orthorhombic HfSiO4 (hafnium silicate) [Cmmm] by DFT-LDA -> calculated smallest direct gap 1.760 eV
AgCd2GaSe4 [Cm] by HSEsol -> calculated smallest direct gap 0.551 eV; vs observed: AgCd2GaSe4 (Pmn21): band gap = 1.7 eV (293 K, optical absorption edge)